Crystal	Space group	Case	expt.	Method	Computed bandgap [eV]
potassium indium bromide (K5In4Br9)	I4/mmm	-	-	HSE06 with spin-orbit coupling	2.05
Ag16Mg7PdSi8Se32	P-42m	-	-	TASK	0.31
beryllium sulphide (BeS)	Cc	-	BeS (F-43m): band gap = 5.5 eV	HSE	3.35
calcium hexaboride (CaB6)	Pm-3m	-	band gap = 1.0 eV (at X point, approximate, ARPES)	HSE	0.33
lithium copper aluminum sulfide (LiCuAl2S4)	Pc	-	-	an optimally tuned hybrid with spin-orbit coupling	4.54
Mg2Cr8Pd9Pt4Ag	P4/mmm	-	-	HSE	0.00
Cd4Nb2O9	P-3c1	-	-	HSE	3.87
Ge11Si6	I-4	-	-	HSE	1.03
barium strontium titanium oxide (BaSr3Ti4O12)	Im-3m	-	Ba0.25Sr0.75TiO3 (alloy, Pm-3m): band gap = 3.4 eV (film, UV-vis spectrophotometry)	HSE	3.33
barium aluminum carbide (BaAl2C2)	P2_1/m	-	-	HSE	1.18
51R-SiC	R3m	-	SiC (phase not stated): band gap = 2.3 eV (298 K, one of two polymorphs)	GW (G₀W₀@r2SCAN)	3.31
yttrium indium oxide (YIn3O6)	Ia-3	-	-	HSE	3.25
Na3Ga3Te2O12	R-3c	-	-	r²SCAN	2.79
ZnSi2N2	P-3m1	-	-	HSE	0.25
Y4As2Se3	C2/m	-	-	r²SCAN	0.62
TlInTeO6	P-421m	-	-	HSE	1.15
CuNbO3	R3c	-	CuNbO3 (monoclinic, C2/m): band gap = 2.0 eV	HSE	1.80
TiTa3S6	P6322	-	-	r²SCAN	0.00
In3PS3	Pmn21	-	-	HSE	1.78
L-SbOF	Pnma	-	-	rev-vdW-DF2	3.22
magnesium cadmium zinc sulfide (Mg2CdZn2S5)	C2	-	-	r²SCAN	2.92
K2BiPaO6	Pm-3m	-	-	r²SCAN	0.70
cesium magnesium bromide (Cs2MgBr4)	I4/mmm	-	-	r2SCAN+rVV10	4.51
MoGa31Sn8Sb16Te8	Cm	-	-	HSE	0.48
Ti2Mo3	R-3m	-	-	r²SCAN	0.00
indium monoxide (InO)	I4/mmm	-	-	rev-vdW-DF2	0.00
AgCdSCl	P-4m2	-	-	HSE06+D3	1.39
lutetium bismuth indium sulfide (LuBi2InS6)	Pmn2_1	-	-	HSE	2.21
RbTl3Ca8CoTa10NbO39	P1	-	-	r²SCAN	1.15
AuReO4	Cmcm	-	-	HSE	3.14
BaSrSi3O8	P2_1/c	-	-	r²SCAN	5.05
NiAs-type VS	P63/mmc	no spin	-	r²SCAN	0.00